Computed values

Formula; Space group; System; experiment; Method; Remark; Result
LaBa2SbS6; No. 225; -; -; GGA-PBE; -; m_e* 0.30 m_0
PCl3; No. 173; -; -; GLLB-SC; doubtful; m_e* 2.28 m_0
Al12MoCrTi2; No. 123; ε_[100] = +0.75%, uniaxial; -; MACE-MPA-0 (machine-learned potential); -; atomic volume 15.0 Å³ per atom
VHfN2; No. 187; -; -; GGA-PBE; -; atomic volume 10.3 Å³ per atom
Mn2Sb; No. 129; antiferromagnetic order between adjacent (110) planes; Mn2Sb (P4/nmm): volume = 18.17 Å³/atom (diffraction); GGA-PBEsol; -; atomic volume 15.5 Å³ per atom
HgMgS2; P3m1; -; -; DFT-LDA; -; formation energy per atom -1.03 eV per atom
ordered Ga0.25Al0.75As; No. 38; -; Ga0.25Al0.75As (alloy, F-43m): smallest direct gap = 2.42 eV (300 K, Schottky barrier photoresponse); GGA-PBE; -; calculated lowest direct bandgap 0.980 eV
NbNaS2; No. 194; -; a = 3.366, c = 14.52 Å (diffraction); GGA-PBE; -; "lattice parameter a 3.419 Å; c 14.26 Å; mass per unit volume 4.140 g/cc; average nearest-neighbour interatomic distance 2.589 Å; shortest Nb–X distance (X in the first shell) 2.512 Å; largest Nb–ligand distance in the first coordination shell 2.512 Å"
Co4NiSi10; Immm; at 4 GPa; -; r²SCAN; -; "largest Si–ligand distance in the first coordination shell 2.665 Å; ΔV/V -1.940 %"
Al3InN4; Pm-3m; -; -; r²SCAN; -; m_e* 0.36 m_0
Ti4CN3; No. 221; -; -; GGA-PBEsol; doubtful: it includes the strain energy of another functional's geometry; formation energy per atom -1.73 eV per atom
ordered SnS0.75Se1.25; No. 8; (010) plane strained biaxially by -3%; -; PET-OMAD-S+D3(BJ) (machine-learned potential); -; "strain energy 11.06 meV atom⁻¹; mean biaxial stress (tension positive) -2.724 GPa"